Computed values

triclinic C3H10ClN3S in #2 / r2SCAN+rVV10 / mean net atomic charge of C from Bader analysis 0.36 e / mean net atomic charge of H from Bader analysis 0.33 e / mean net atomic charge of N from Bader analysis -1.24 e / mean net atomic charge of S from Bader analysis 0.12 e / mean net atomic charge of Cl from Bader analysis -0.77 e
rhombohedral Ga4Pd2MgSr in #166 / r²SCAN / ε2 at 3 eV excluding the intraband (Drude) term 14 / ε2 at 5 eV excluding the intraband (Drude) term 6.3
triclinic Co5NiMgO12 in #1 / r2SCAN+U+rVV10 / mean Mg Bader volume 4.8 Å3 / mean Ni Bader volume 6.7 Å3 / mean Co Bader volume 6.8 Å3 / mean O Bader volume 11.6 Å3
hexagonal NiTi2Sb2 in #194 / r²SCAN / size of the spin moment per titanium atom with spin-orbit interaction included 0.47 Bohr magnetons
tetragonal Zn9AuRh2 in #123 / r²SCAN / volume per atom 13.9 A^3/atom
tetragonal K2RbSeF in #123 / r2SCAN+rVV10 / distance between the nearest potassium and fluorine atoms 2.55 angstrom / distance between the nearest rubidium and fluorine atoms 2.63 angstrom / distance between the nearest rubidium and selenium atoms 3.61 angstrom
infinite-layer CuCaO2 / r²SCAN / band gap pressure coefficient -1.8 meV/GPa / computed ∂Eg/∂(ln V) 0.23 eV / computed aV (lowest direct gap) -0.72 eV / logarithmic volume derivative of the magnetic moment 0.24 / bulk modulus 127 GPa [expt.: bulk modulus 96 GPa]
tetragonal MoFeO4F in #129 / r2SCAN+U / me* in the ab plane 2.5 mₑ